Computed values

K2ZrO3 in Pnma by DFT-r2SCAN → a 5.885 angstrom, lattice constant b 10.46 angstrom, c-axis length 6.960 angstrom, mass per unit volume 3.372 g/cm³, ⟨d$_{NN}$⟩ 2.219 angstrom, shortest bond length from O to its first coordination sphere 1.909 angstrom [observed: a = 5.93, b = 10.48, c = 7.03 Å (diffraction, on the paper's own axes), density 3.3 g/cm³ (single crystal, X-ray density, X-ray diffraction)]
palladium cobalt silicide (Pd$_4$Co$_2$Si$_3$) in Amm2 by DFT-PBE → net spin moment 0.09 μB per atom
scandium indium nitride (Sc$_2$InN$_3$) in P4/mmm, +4.5% strain applied along the [001] axis by DFT-r2SCAN → softest optical mode frequency at q = 0 (negative if unstable) 91.37 cm^-1
face-centered cubic Mo by DFT-PBEsol → volume 15.5 Å³ per atom [observed: Mo (Im-3m): volume 15.59 Å³/atom (diffraction)]
chromium manganese oxide (CrMn$_3$O$_6$) in R3 by BLYP → DOS within ~0.2 eV of E$_F$ 0.480 states/eV per atom, spin polarization P close to the Fermi level 99.47 %, largest local magnetic moment (spin contribution) 3.991 μ_B
Na$_3$GdAu$_2$In$_6$ intermetallic in P6$_3$/mmc by PBE+U → a 9.765 angstrom, c-axis length 7.608 angstrom
Fe6PtNi in P4/mmm by optB88-vdW → DOS within ~0.2 eV of E$_F$ 0.972 states/eV per atom, spin polarization P close to the Fermi level -60.26 %, largest local magnetic moment (spin contribution) 2.654 μ_B
Al$_2$InAsSb$_2$ in Cm by MACE-MPA-0 (machine-learned potential) (remark: without LO-TO splitting) → top zone-centre optical mode 313 cm^-1
rubidium tin bromide (RbSnBr$_3$) in Pm$\bar{3}$m by DFT-r2SCAN → softest optical mode frequency at q = 0 (negative if unstable) -31.05 cm^-1
wurtzite ZnTe by revPBE+D3(BJ) → theoretical minimum direct energy gap 1.424 eV [observed: ZnTe (P63mc): band gap 2.3 eV (nanostructure, micro-photoluminescence of single nanowires at room temperature)]
mercury bismuth chloride (Hg$_2$BiCl) in R3m, at p = 1 GPa by PBE+D4 → volume 30.9 Å³ per atom
ilmenite-type SnMnO$_3$, +3% biaxial strain parallel to (0001) by mBJ → largest local magnetic moment (spin contribution) 4.617 μ_B